First-principles data

Crystal & Symmetry & System & Theory & Volume per atom [Å3/atom] & experiment \\
\hline
AgSn₂Te₃ & Immm & - & HSE & 29.0 & - \\
Pt₂SeS & Fmmm & - & r²SCAN & 20.1 & - \\
LaSc₂NC₂ & P3̄m1 & - & WC & 14.2 & - \\
LaCu₄In & Cmmm & - & GGA-PBEsol & 16.9 & - \\
In2AlGaSe4 & C2 & - & HSE & 27.9 & - \\
MgZrGa₂ & P4/mmm & - & DFT-LDA & 17.0 & - \\
TiCuB & Cmcm & - & r2SCAN+SOC & 10.8 & - \\
CaLa₂InO & P4/mmm & - & HSE & 25.3 & - \\
TlMgRhI6 & P312 & - & HSE & 39.4 & - \\
Cd₄Hg₂Se₄TeS & Cm & - & optB88-vdW & 30.8 & - \\
Cd3SnS2Te2 & P3m1 & at 6 GPa & r²SCAN & 28.2 & - \\
VPd & P4/mmm & - & GGA-PBEsol & 13.6 & - \\
CsRbH₂Cl₄ & I422 & - & SevenNet-0 (machine-learned potential) & 29.9 & - \\
Cs₂NaTaTe₂Se₂ & C2 & - & PET-OMat-S (machine-learned potential) & 41.2 & - \\
Ir₃Ge & I4/mcm & - & DFT-LDA & 13.9 & - \\
PtAu₂Al & I4̄m2 & - & GGA-PBEsol & 15.7 & - \\
NbSn₂ & I4/mmm & - & GGA-PBEsol & 20.3 & NbSn2 (Fddd): volume = 22.12 Å³/atom (diffraction) \\
Al₃InP₃Sb & Pmm2 & - & GFN1-xTB (tight binding) & 23.1 & - \\
IrCd₂ & Fm3̄m & - & DFT-LDA & 19.8 & - \\
CaLa₂SnO & P4/mmm & - & GGA-PBEsol & 24.0 & - \\
YGa₃Al₂N₆ & P4̄m2 & - & r²SCAN & 12.0 & - \\
HfTaB4 & Pmmm & - & r2SCAN+SOC & 9.5 & - \\
InGa₂Al₃P₆ & P4̄m2 & external pressure of 0.5 GPa & GGA-PBEsol & 21.0 & - \\
Ta₂Nb₃W & Cm & - & HSE12s & 17.6 & - \\